Computed values

Formula & Space group & System & Method & Remark & Result & experimental value \\
\hline
Pb-Sn compound PbSn & Pmma & - & PBEsol & - & lowest q = 0 optical phonon frequency ν$_{opt}$ (minus sign if imaginary) 14.46 1/cm & - \\
C11b moly disilicide & - & - & PBEsol & - & average volume per atom 13.3 Å3/atom & volume 13.42 Å³/atom (diffraction) \\
LuTaO4 & P-4m2 & - & PBEsol & - & lowest q = 0 optical phonon frequency ν$_{opt}$ (minus sign if imaginary) -144.8 1/cm; relative permittivity ε$_{r}$ (electronic contribution, averaged over directions) 5.832 & LuTaO4 (M'-type fergusonite, P2/a, P2/c): electronic permittivity 4.18 (ceramic, 300 K, infrared reflectivity fit) \\
Gd-Pt compound GdPt$_{5}$ & P6/mmm & - & PET-OMat-S (machine-learned potential) & - & elastic modulus C$_{44}$ 75.67 GPa; Poisson's ratio from the Hill-averaged bulk and shear moduli 0.313; v$_{L}$ (polycrystal) 4.078 km/s; S-wave velocity of the polycrystalline material 2.129 km/s; θ$_{D}$ from the mean sound velocity 268.3 K & - \\
Hf$_{2}$N$_{2}$O & C2/c & - & PBEsol & - & computed energy band gap 2.00 eV & - \\
Mn-Fe-Pt-Pd compound MnFePtPd$_{5}$ & Pmmm & at the lattice parameters of MnFePtNi$_{5}$ & PBEsol & - & net magnetic moment μ 1.03 μ_B/atom & - \\
InGaAsP & Cm & -3% biaxial strain in the (010) plane, other dimensions held & PET-OMat-S (machine-learned potential) & - & strain energy 21.53 meV per atom; half-trace of the in-plane stress tensor (compression negative) -4.863 GPa & - \\
Hf$_{3}$ZrO$_{8}$ (hafnium zirconium oxide) & P$\bar{4}$2m & uniaxially strained by +1% along [001] & HSE06@PBE & - & computed direct band gap 6.487 eV & - \\
C15 ZrMo$_{2}$ & Fd$\bar{3}$m & - & LDA & - & average volume per atom 17.5 Å3/atom & volume 18.15 Å³/atom (diffraction) \\
CoNi$_{4}$Si$_{10}$ (cobalt nickel silicide) & R$\bar{3}$m & - & MACE-MPA-0 (machine-learned potential) & - & elastic modulus C$_{44}$ 50.31 GPa; Poisson's ratio from the Hill-averaged bulk and shear moduli 0.355; v$_{L}$ (polycrystal) 7.210 km/s; S-wave velocity of the polycrystalline material 3.420 km/s; θ$_{D}$ from the mean sound velocity 483.0 K & - \\
Bi$_{6}$Te$_{5}$Se & P3m1 & -3% biaxial strain parallel to (0001) & PET-OMAD-S+D3(BJ) (machine-learned potential) & - & average volume per atom 30.2 Å3/atom & - \\
Cu-Sn compound CuSn$_{4}$ & Ccce & +3% biaxial strain parallel to (010) & PBE & doubtful & DOS within ~0.2 eV of E$_{F}$ 0.502 states/eV per atom; strain energy 9.414 meV per atom & - \\
LuScTa2O8 & C2 & - & MACE-MPA-0 (machine-learned potential) & - & average volume per atom 11.7 Å3/atom & - \\
LaYTi$_{2}$O$_{6}$ (lanthanum yttrium titanium oxide) & Fm$\bar{3}$m & - & PBEsol & - & DOS within ~0.2 eV of E$_{F}$ 0.386 states/eV per atom & - \\
NbReS$_{4}$ (niobium rhenium sulfide) & - & nanosheet, strained +4.8% along both in-plane axes & PBE & - & E$_{vac}$ − E$_{CBM}$ 5.16 eV & - \\
Mg3B2O6 & Pnnm & -4.5% biaxial strain in the (010) plane, other dimensions held & PBEsol & - & computed direct band gap 6.134 eV & - \\
Sc$_{2}$AlGaO$_{6}$ (scandium aluminum gallium oxide) & Cm & under 8 GPa pressure & PBEsol & - & lattice parameter a 11.45 angstrom; b-axis lattice constant 3.006 angstrom; c-axis length 6.303 angstrom; ρ$_{calc}$ 4.514 g/cm³; mean NN distance 1.899 angstrom; shortest bond length from Sc to its first coordination sphere 1.918 angstrom & - \\
K$_{2}$MgSnF$_{6}$ (potassium magnesium tin fluoride) & C2/m & - & PBE & - & ΔE$_{f}$ -2.78 eV atom⁻¹ & - \\
strontium manganese trioxide & P6$_{3}$/mmc & - & HSE06 & - & net magnetic moment μ 0.60 μ_B/atom & - \\
BaSrV$_{2}$O$_{6}$ (barium strontium vanadium oxide) & P$\bar{6}$m2 & alternating spin-up and spin-down (0001) planes & PBEsol & doubtful: the cell may not be fully relaxed & lattice parameter a 5.664 angstrom; c-axis length 4.624 angstrom; ρ$_{calc}$ 5.466 g/cm³; mean NN distance 2.107 angstrom & - \\
NbVO$_{4}$ (niobium vanadium oxide) & Cmmm & - & r²SCAN & - & net magnetic moment μ 0.33 μ_B/atom & - \\
SrAl$_{2}$ZrO$_{6}$ (strontium aluminum zirconium oxide) & P4/mmm & - & PBE0@PBE & - & computed direct band gap 5.036 eV & - \\
lead(II) zirconate & P4mm & - & PBE & - & computed direct band gap 2.642 eV & - \\
InGaN$_{2}$ (indium gallium nitride) & P$\bar{4}$m2 & +3% axial strain along [110] at fixed cross-section & GFN1-xTB (tight binding) & - & strain energy 5.140 meV per atom; uniaxial stress (tension positive) 3.646 GPa & - \\